HfTi3CN3 [Pm-3m] was studied in DFT-r2SCAN, where its net magnetic moment equals 0.00 μB per atom.
AlNOZn [Pmc2_1] was studied in HSE06+D3, where its formation energy equals -1.62 eV per atom.
AlO8RbTi3 [Cm] was studied in DFT-r2SCAN, where its shear modulus equals 65 GPa and its Young's modulus equals 171 GPa.
Within r²SCAN+rVV10, Li2SiF6 [P321] is found to have a shear modulus of 34 GPa and a Young's modulus of 85 GPa.
Au2GeSe4Sr [I222] was studied in r²SCAN+rVV10, where its shear modulus equals 10 GPa and its Young's modulus equals 27 GPa.
CdHg3Te4 [P-43m] was studied in r²SCANh, where its computed least direct gap equals 0.34 eV, its density equals 7.24 g/cm³ and its energy above competing phases equals 3 meV/atom.
In experiments on MoB (I41/amd), the formation enthalpy is -104 kJ/mol, or -0.538 eV per atom (at 298 K). MoB [I41/amd] was studied in DFT-r2SCAN, where its formation energy equals -0.53 eV per atom.
Within r²SCAN+rVV10, the (232) surface of Ga5SnSb3Te [P1] is found to have a surface energy of 0.68 J/m².
Within DFT-r2SCAN, FeGa8Sc2 (101) [P4/mmm] is found to have a work function of 4.02 eV.
Experimentally, Au2S (cubic, Pn-3m) has a density of 11 g/cm³ (298 K). Within B3LYP, Au2S [Pn-3m] is found to have a computed least direct gap of 3.21 eV, a computed band gap with spin-orbit coupling of 2.89 eV and a density of 8.98 g/cm³.
Bi2OSr4 [I4/mmm] was studied in r²SCAN+rVV10, where its computed least direct gap equals 1.38 eV.
Ti3IrN [Cmcm] was studied in DFT-PBEsol, where its shear modulus equals 109 GPa and its Young's modulus equals 280 GPa.